Simulation summary

Calculations on Au3Ag2Cu2Al2 [P3m1] with MACE-MPA-0 (machine-learned potential) yield a cell volume per atom of 15.9 Å³ per atom.

As measured, LiF (Fm-3m) has a volume of 8.17 Å³/atom (diffraction). Calculations on wurtzite LiF with DFT (PBEsol) yield a cell volume per atom of 10.0 Å³ per atom.

As measured, unstrained SiC (P63mc) has a volume of 10.34 Å³/atom (diffraction). Calculations on wurtzite SiC ([1-100] axis strained uniaxially by -3%) with PET-MAD-S 1.6+D3(BJ) (machine-learned potential) yield a cell volume per atom of 10.0 Å³ per atom.

When HfSi2 (Cmcm) is measured, the volume is 16.23 Å³/atom (diffraction). Calculations on HfSi2 [Fm-3m] with SCAN yield a cell volume per atom of 19.9 Å³ per atom.

Calculations on BaPbTi2O6 [Pmm2] with DFT (PBEsol) yield a cell volume per atom of 12.6 Å³ per atom.

With r2SCAN meta-GGA, we obtain for CdZnSi2O6 [R3] a cell volume per atom of 9.8 Å³ per atom.

In the lab, unstrained TaNO (P21/c) shows a volume of 10.66 Å³/atom (diffraction). Calculations on β-TaNO [P21/c] (-0.75% uniaxial strain along [100]) with DFT-LDA yield a cell volume per atom of 10.4 Å³ per atom.

As measured, LaAs (Fm-3m) has a volume of 28.72 Å³/atom (diffraction). Calculations on rock-salt LaAs [Fm-3m] with SevenNet-l3i5 (machine-learned potential) yield a cell volume per atom of 29.6 Å³ per atom.

Calculations on CdPb3O4 [P4mm] with MACE-MPA-0+D3(BJ) (machine-learned potential) yield a cell volume per atom of 19.2 Å³ per atom.

In experiments on ZnS (P63mc), the volume is 19.81 Å³/atom (diffraction). Calculations on wurtzite ZnS [P63mc] with CHGNet 0.3.0+D3(BJ) (machine-learned potential) yield a cell volume per atom of 19.5 Å³ per atom.

With MACE-MPA-0 (machine-learned potential), we obtain for ordered In0.5Ga0.5Bi [R3m] a cell volume per atom of 35.8 Å³ per atom.

Calculations on AuCuSnIn [P3m1] with PET-MAD-S 1.6 (machine-learned potential) yield a cell volume per atom of 20.5 Å³ per atom.

Experimentally, Sn (I41/amd) has a volume of 27.06 Å³/atom (298 K, diffraction). With r2SCAN meta-GGA, we obtain for Sn [Pm-3m] a cell volume per atom of 28.6 Å³ per atom.

With PET-OMat-S (machine-learned potential), we obtain for Sn2GeC [P-4m2] a cell volume per atom of 22.6 Å³ per atom.

As measured, HfO2 (P21/c) has a volume of 11.53 Å³/atom (diffraction). With revTPSS, we obtain for HfO2 [P42/nmc] a cell volume per atom of 11.0 Å³ per atom.

With rigid-ion Morse (force field), we obtain for Zn3SiO5 [P4/nmm] (+1% equibiaxial strain in (001)) a cell volume per atom of 10.4 Å³ per atom.